Cu2S in P43212 / DFT (r2SCAN) / elastic constant (C11): 151 GPa / elastic constant (C12): 90.3 GPa / elastic constant (C13): 83.0 GPa / elastic constant (C33): 121 GPa / elastic constant (C44): 41.8 GPa / elastic constant (C66): 25.9 GPa
LaAlTe2 in No. 6 / r2SCAN+rVV10 and r2SCAN / elastic constant (C46): 1.5 GPa
Cs3VO(CO3)(O2)2 in Cm / DFT (r2SCAN) / elastic constant (C44): 12.9 GPa / elastic constant (C55): 10.8 GPa / elastic constant (C66): 5.5 GPa / elastic constant (C15): -0.5 GPa / elastic constant (C25): -1.0 GPa / elastic constant (C35): -1.1 GPa
Cu2Ga2SeS3 in No. 5 / DFT (r2SCAN) / elastic constant (C46): -0.9 GPa
EuAl3(BO3)4 in No. 5 / r2SCAN and HSE06 / elastic constant (C44): 30.2 GPa / elastic constant (C55): 115 GPa / elastic constant (C66): 120 GPa / elastic constant (C15): -36.0 GPa / elastic constant (C25): -54.6 GPa / elastic constant (C35): -35.1 GPa
tetragonal PbTiO3 in P4mm / DFT (r2SCAN) / elastic constant (C11): 220 GPa / elastic constant (C12): 101 GPa / elastic constant (C13): 65.2 GPa / elastic constant (C33): 45.3 GPa / elastic constant (C44): 51.1 GPa / elastic constant (C66): 103 GPa [observed: C11 235 GPa (perovskite, 300 K, Brillouin scattering), C12 90 GPa (tetragonal), C13 99 GPa (single crystal, Brillouin scattering), C33 60 GPa (single crystal, Brillouin scattering), C44 65 GPa (perovskite, 300 K, Brillouin scattering), C66 104 GPa (Brillouin scattering)]
Sr5(BO3)3Br in No. 20 / DFT (r2SCAN) / elastic constant (C11): 161 GPa / elastic constant (C12): 45.3 GPa / elastic constant (C13): 59.2 GPa / elastic constant (C22): 104 GPa / elastic constant (C23): 54.7 GPa / elastic constant (C33): 119 GPa
Ba5In4Te4S7 in No. 44 / r2SCAN+rVV10 and r2SCAN / elastic constant (C11): 77.6 GPa / elastic constant (C12): 26.6 GPa / elastic constant (C13): 24.9 GPa / elastic constant (C22): 55.1 GPa / elastic constant (C23): 22.5 GPa / elastic constant (C33): 55.2 GPa
C6H8BKN4 in No. 36 / r2SCAN+rVV10 and r2SCAN / elastic constant (C44): 11.0 GPa / elastic constant (C55): 3.3 GPa / elastic constant (C66): 6.7 GPa
Ag2InBS4 in No. 82 / DFT (r2SCAN) / elastic constant (C16): 0.3 GPa
Ba2V3O9 in No. 4 / PBEsol+U / elastic constant (C11): 56.2 GPa / elastic constant (C12): 50.8 GPa / elastic constant (C13): 21.9 GPa / elastic constant (C22): 118 GPa / elastic constant (C23): 42.8 GPa / elastic constant (C33): 126 GPa
BiNi2FeO6 in No. 146 / r2SCAN+U and HSE06 / elastic constant (C11): 300 GPa / elastic constant (C12): 139 GPa / elastic constant (C13): 124 GPa / elastic constant (C33): 253 GPa / elastic constant (C44): 83.9 GPa / elastic constant (C14): -0.5 GPa